Simulation summary

Within GFN1-xTB (tight binding), GeSi₇C₈ [#115] (lattice parameters set to SnSi₇C₈ values) is found to have a calculated minimum vertical band gap of 2.111 eV.

TiSe₂Cl₂ [#2] (lattice parameters set to ZrSe₂Cl₂ values) was studied in r2SCAN+D3(BJ) (remark: without LO-TO splitting), where its maximum zone-center phonon frequency (no LO-TO splitting) equals 345 1/cm.

WRu₂Zn [#225] was studied in PBEsol, where its E_f equals -0.11 eV atom⁻¹.

Within GLLB-SC, AsOF [#33] (+2% uniaxial deformation along [001]) is found to have a calculated E_gap of 6.58 eV.

Within r2SCAN+SOC, TaW₂Ru [#6] is found to have an E_f of 0.01 eV atom⁻¹.

Zr2InN [R-3m] was studied in r2SCAN, where its min. optical phonon freq. at Γ (imag. as negative) equals 89.33 1/cm.

Within LDA, YZrB₄ [#191] is found to have a compression modulus of 219 GPa.

CuTaN₂ [#123] was studied in HSE06, where its calculated E_gap equals 0.00 eV. When CuTaN2 (delafossite, R-3m) is measured, the band gap is 1.5 eV (powder, diffuse reflectance).

Within PET-OMAD-S (machine-learned potential), RbKLiRhH6 [P3m1] is found to have a shear modulus (VRH average) of 9.38 GPa, a Hill Young's modulus EH of 23.69 GPa, an elastic stiffness coefficient c11 of 34.91 GPa, an elastic stiffness coefficient c12 of 11.40 GPa, an elastic stiffness coefficient c13 of -1.05 GPa and an elastic stiffness coefficient c33 of 62.56 GPa.

NiCu₂ [#139] was studied in HSEsol, where its average DOS within approximately ±0.2 eV of the Fermi level equals 0.380 states/eV per atom and its Fermi-surface average of vF equals 7.633 10⁵ m/s.

VSTe [#156] (lattice parameters set to SnSTe values) was studied in LDA, where its calculated E_gap equals 0.00 eV.

Within WC, Hf₃ZrC₂N₂ [#99] is found to have an average DOS within approximately ±0.2 eV of the Fermi level of 0.202 states/eV per atom.

Mg₂Mn₂S₃Se [#160] was studied in PBEsol (remark: not the ground state), where its compression modulus equals 59 GPa.

Al₄N₂PAs [#25] was studied in PET-MAD-S 1.6 (machine-learned potential), where its E_f equals -0.80 eV atom⁻¹.

In₃GaP₂As₂ [#38] (+1.12% shear, axes [100] and [010]) was studied in evGW@r2SCAN, where its calculated minimum vertical band gap equals 0.859 eV.

SnGe₄C [#119] (at 2 GPa) was studied in PBEsol, where its average DOS within approximately ±0.2 eV of the Fermi level equals 0.246 states/eV per atom.